Q: What does r2SCAN+U give for Cu3O12Ru2Ti2 (No. 201)?
A: The volume is 10.4 Å^3/atom.

Q: What does r2SCAN give for BNa3O3 (No. 63)?
A: The volume is 11.7 Å^3/atom.
In the lab, BNa3O3 (P21/c) shows a volume of 12.18 Å³/atom (diffraction).